Simulation summary

At the r2SCAN+rVV10, from the optical spectrum level, Cu2 Ir3 Pt4 in No. 164 shows a Drude plasma frequency of 7.03 eV.
At the r²SCAN level, Rb2BaNb2O7 in C2/m shows a net magnetic moment μ of 0.00 μ_B/atom.
At the r2SCAN+rVV10 level, Ni1 Se1 Si1 in No. 29 shows a static dielectric constant κ of 30.7.
At the r²SCAN level, Cl3 Cs4 Sb1 Zn1 in No. 31 shows an electron band mass of 0.28 mₑ.
According to strained cells' stresses (r2SCAN), disodium tetratellurite in No. 2 has a longitudinal elastic constant cl (input to AMSET) of 56 GPa.
At the a calculation of effective masses (r2SCAN on HSE06+D3's structure, without spin-orbit coupling) level, Ga1 In1 S3 in No. 36 shows a direction-averaged hole mass of 0.90 mₑ, a conduction-band density of states effective mass of 0.25 mₑ, a minimum directional electron effective mass of 0.24 mₑ, a m*e along the heaviest axis of 0.28 mₑ, an energy separation to the next conduction band at the CBM of 0.48 eV and a valence-band DOS effective mass of 3.62 mₑ.
At the r2SCAN+rVV10 level, potassium tetraperoxoniobate(V) in No. 121 shows an E_f of -1.58 eV per atom.
According to G0W0 with spin-orbit coupling, Ac2 O2 Te1 in No. 139 has a calculated bandgap of 3.27 eV.
According to r²SCAN, Ca1 Ga1 In7 in No. 42 has a solar absorptivity of a planar surface of 14 %, a −Re(ε)/Im(ε) at a wavelength of 633 nm of 1.86, an optical reflectivity at a wavelength of 633 nm of 85 %, a light transmittance τv of a layer of thickness 10 nm under daylight illumination of 17 %, a reflectivity difference ΔR between polarisations at λ = 633 nm of 6 points and an imaginary part of the interband dielectric function averaged over 800–2500 nm of 79.3.
According to HSE06, Cu3 Ga3 S2 Se4 in No. 5 has an average volume per atom of 21.0 Å³ per atom.
According to r²SCAN, dysprosium oxysulfate in No. 15 has a density of 7.16 g/cm^3 and a decomposition energy (negative if stable) of -65 meV atom⁻¹.
According to r2SCAN+D4, LaOBr in P4/nmm has a calculated bandgap of 4.25 eV. In experiments on it, the optical gap is 5.35 eV (powder, diffuse reflectance edge).
According to r²SCAN, C5 Hf4 Np1 in No. 139 has a net magnetic moment μ of 0.00 μ_B/atom.
At the HSE06 level, Be2 F5 Na1 in No. 15 shows a calculated bandgap of 10.36 eV.
According to a constant relaxation time in PBE with spin-orbit coupling, Bi1 Ca1 Na1 in No. 194 (temperature: 300, doping: 20) has a Seebeck coefficient at 300 K and an electron concentration of 10²⁰ cm⁻³ in the constant relaxation time approximation of -149 μV/K and a CRTA Seebeck coefficient α at a p-type carrier density of 10²⁰ cm⁻³ and 300 K of 68 μV/K.
At the r²SCAN level, RaSn3 in P63/mmc shows a phonon-limited resistivity along the most conductive direction at 300 K of 22.08 μΩ-cm, an electrical resistivity anisotropy ratio (max/min) of 7.05, a r2SCAN electron-phonon resistivity at 77 K in the Ziman approximation of 11.94 μΩ-cm, a r2SCAN phonon-limited TCR at 300 K of 0.339 % per K, a Drude mean free time of electrons at 300 K from the r2SCAN functional of 3.6 fs and a ħω_p (r²SCAN) of 5.13 eV.
At the r2SCAN, of the electrons alone, at long wavelengths level, Cu1 Na2 S4 Ta1 in No. 121 shows an index of refraction of 2.430 and a refractive index anisotropy (Δn) of 0.397.
According to r2SCAN+rVV10, Ca1 I3 Na1 in No. 62 has an average volume per atom of 36.9 Å³ per atom.
At the HSE06 level, As2 Ga2 Sr1 in No. 166 shows a calculated smallest direct band-gap energy Eg,dir of 0.20 eV.
At the r2SCAN+U level, Cd2Mn3O8 in C2/m shows a minimum energy spacing between the highest and second-highest valence bands near the band edge of 0.15 eV, a hole effective mass in the lightest direction of 2.23 mₑ, an effective hole mass mh* along the direction of largest mass of 8.22 mₑ, an energy separation between the highest and second-highest valence bands at the VBM k-point of 0.52 eV, an energy of the lowest opposite-spin conduction state above the conduction band minimum of 0.59 eV and an energy separation between the VBM and the opposite-spin valence band edge of 0.34 eV.
At the r²SCAN level, ZnHfN2 in P3m1 shows a minimum directional electron effective mass of 0.75 mₑ, a m*e along the heaviest axis of 4.33 mₑ, a conduction-band density of states effective mass of 7.40 mₑ, an energy separation to the next conduction band at the CBM of 2.08 eV, a minimum energy separation to the next conduction band for states near the CBM of 1.73 eV and a hole effective mass in the lightest direction of 0.44 mₑ.
According to r²SCAN, Ba1 Bi1 O6 Sr1 Ta1 in No. 4 has an electron band mass of 1.02 mₑ.
At the r2SCAN+D4 level, Hf2 I4 N2 Pt1 in No. 12 (remark: without LO-TO splitting) shows a highest phonon wavenumber at q = 0 (without LO–TO splitting) of 658 cm⁻¹.
At the r²SCAN level, Cu1 S1 Sc1 Se1 in No. 156 shows an E_f of -1.38 eV per atom.
According to r²SCAN, CaRh2Ge2 in I4/mmm has a density of 7.27 g/cm^3, a decomposition energy (negative if stable) of -110 meV atom⁻¹, an atomization energy per atom of 5.01 eV per atom and a total DOS at the Fermi energy of 0.27 per eV per atom.
At the r2SCAN, averaged at 300 K level, Ag1 Cs1 O2 in No. 63 shows a direction-averaged hole mass of 2.89 mₑ.
According to r2SCAN with independent particles and r2SCAN's gap, where absorption reaches 1 per μm, Ga1 O1 Sb1 Sr1 in No. 186 (remark: by direct transitions alone, 0.34 eV above the indirect gap) has an E(α = 1 μm⁻¹) of 1.74 eV.
According to r2SCAN+D4, Mo1 O6 Te1 Zn1 in No. 18 has a calculated bandgap of 3.30 eV.
According to an independent-particle absorption spectrum (r2SCAN, shifted to HSE06's gap), O8 Th3 Zr1 in No. 121 has a difference in optical absorption threshold between polarizations of 0.04 eV, an α(589 nm) of 0.00 per μm, a double refraction for 589 nm light of 0.006 and a calculated absorption onset relative to the band gap of 0.16 eV.
According to r2SCAN+D4, As2SeS2 in P21 has a density of 3.77 g/cm^3.
At the r2SCAN, of the electrons alone, at long wavelengths level, Cs1 O2 Y1 in No. 194 shows an index of refraction of 1.950 and a refractive index anisotropy (Δn) of 0.043.
According to LDA, calcium indium sulfide in No. 164 has a calculated bandgap of 0.46 eV. When CaIn2S4 (Fd-3m) is measured, the optical gap is 2.03 eV (powder, direct, hydrothermal microspheres, UV-Vis DRS Tauc plot).